At the HSE06 level, a two-dimensional crystal of Cr1 F1 O1 shows a calculated energy gap of 4.1 eV.
According to r2SCAN, N2 Ta1 V1 [No. 38] (-0.8% (001) biaxial strain) has a calculated energy gap of 0.0 eV.
At the rev-vdW-DF2 level, S1 Se7 Ta2 W2 [No. 156] shows a calculated energy gap of 0.0 eV.
At the HSE06@PBE level, Cl1 N1 Sn1 [No. 156] (-2% uniaxial deformation along [1-100]) shows a calculated energy gap of 2.0 eV.
At the HSE06@PBE level, YGe2SbTe5 [P3m1] (at 4 GPa) (remark: doubtful: the step to a band edge, which was taken from another method's bands, may not hold here) shows a calculated energy gap of 0.5 eV.
At the r2SCAN level, N3 Ti2 Zr1 [No. 71] (-3% uniaxial deformation along [010]) shows a calculated energy gap of 0.0 eV.
According to GW (G0W0 from PBE), 2H-AlN (-1.2% uniaxial deformation along [0001]) has a calculated energy gap of 5.6 eV. In experiments on unstrained AlN (adamantine, P63mc), the band gap is 6.2 eV (300 K).
According to HSE06@PBE, Na2 Nb1 O6 Ta1 [No. 123] (applied [001]–[100] shear of +3.38%) has a calculated energy gap of 3.6 eV.
According to revTPSS, 2H-MoTe2 [P63/mmc] (at 1 GPa) has a calculated energy gap of 0.6 eV. Measurements on MoTe2 (2H hexagonal, P63/mmc) at ambient pressure find a band gap of 0.83 eV.
At the r2SCAN level, Ba2 O6 Pb1 Zr1 [No. 87] shows a calculated energy gap of 2.7 eV.
At the r2SCAN level, AgBiI4 [Imma] (+1.5% shear strain between [100] and [001]) shows a calculated energy gap of 1.3 eV. Experiment gives unstrained AgBiI4 (rudorffite, hexagonal setting, R-3m) a band gap of 1.72 eV (powder, UV-vis diffuse reflectance).
At the LDA level, rock-salt MgO (+3% (111) biaxial strain) shows a calculated energy gap of 4.3 eV. In experiments on unstrained MgO (magnesia, Fm-3m), the band gap is 7.8 eV.